Computed values

Calculations on tetragonal Sc-Ru-Ni compound Sc$_{2}$RuNi [P4/mmm] with HSE yield a density of states within about 0.2 eV of the Fermi energy of 0.264 states/eV per atom, a VRH shear modulus G of 67.38 GPa, an E$_{VRH}$ of 172.4 GPa, a single-crystal elastic constant C11 of 257.1 GPa, a single-crystal elastic constant C12 of 78.45 GPa and a single-crystal elastic constant C13 of 65.60 GPa.

Calculations on monoclinic Ga$_{2}$AsN [Cm] with HISS yield a calculated band gap of 1.9 eV.

With HISS, we obtain for PdSbAs [Pmn21] (+1.6% biaxial strain in the (001) plane) a V/N of 21 Å³ per atom.

In the lab, SnSe2 (P-3m1) shows a band gap of 1.0 eV (1T layered hexagonal (trigonal), optical absorption). Calculations on 1T-tin diselenide with HSE yield a calculated band gap of 0.8 eV.

With HSE12s, we obtain for AgAl5 [C2/m] a V/N of 17 Å³ per atom.

Calculations on monoclinic MgGa$_{2}$Se$_{2}$Te$_{2}$ [C2] with GGA-PBEsol yield a static ε$_{r}$ of 11.

Calculations on NbGa [Cmcm] with r²SCAN yield a density of states within about 0.2 eV of the Fermi energy of 0.248 states/eV per atom and an average electron speed at the Fermi level of 4.596 10⁵ m/s.

Calculations on InGa3Te2Se2 [R3m] (-1% biaxial strain in the (0001) plane) with rVV10 yield a V/N of 29 Å³ per atom.

With SOGGA, we obtain for tetragonal Rh-Cu-Al compound RhCu$_{3}$Al$_{4}$ [P4/mmm] a lowest Γ-point phonon frequency excluding acoustic modes (imaginary reported as negative) of 96.69 cm-1.

Calculations on rhombohedral AuInS$_{2}$ (gold indium sulfide) [R$\bar{3}$m] with GGA-PBEsol yield a bulk modulus B$_{0}$ of 66 GPa.

With HSE, we obtain for orthorhombic Ge$_{2}$Sn$_{4}$SiC [Amm2] (+1.6% [100] uniaxial strain, lateral dimensions fixed) a lowest Γ-point phonon frequency excluding acoustic modes (imaginary reported as negative) of 49.01 cm-1.

With rSCAN, we obtain for 1T-HfTe2 [P-3m1] (at 1 GPa) a density of states within about 0.2 eV of the Fermi energy of 0.193 states/eV per atom and an average electron speed at the Fermi level of 3.958 10⁵ m/s.

Calculations on rhombohedral SrPdH$_{6}$ (strontium palladium hydride) [R$\bar{3}$m] (uniaxial strain ε = -0.75% along [0001]) with GGA-PBEsol yield a lowest Γ-point phonon frequency excluding acoustic modes (imaginary reported as negative) of 92.67 cm-1, an orientationally averaged electronic relative permittivity ε$_{r}$,∞ of 6.001, a polarization-averaged long-wavelength refractive index of 2.450 and a birefringence n$_{∥}$ − n$_{⊥}$ relative to the optic axis of 0.092.

With rSCAN, we obtain for tetragonal Hf-Cu compound HfCu$_{2}$ [I4/mmm] a density of states within about 0.2 eV of the Fermi energy of 0.467 states/eV per atom and an average electron speed at the Fermi level of 2.780 10⁵ m/s.

Calculations on monoclinic AgPbCl$_{3}$ (silver lead chloride) [Pm] with r²SCAN (remark: doubtful) yield a hole effective mass m$_{h}$* harmonically averaged over directions of 1.335 m_e.

With LDA, we obtain for trigonal GaAl$_{3}$AsBi$_{3}$ [P3m1] a bulk modulus B$_{0}$ of 51 GPa.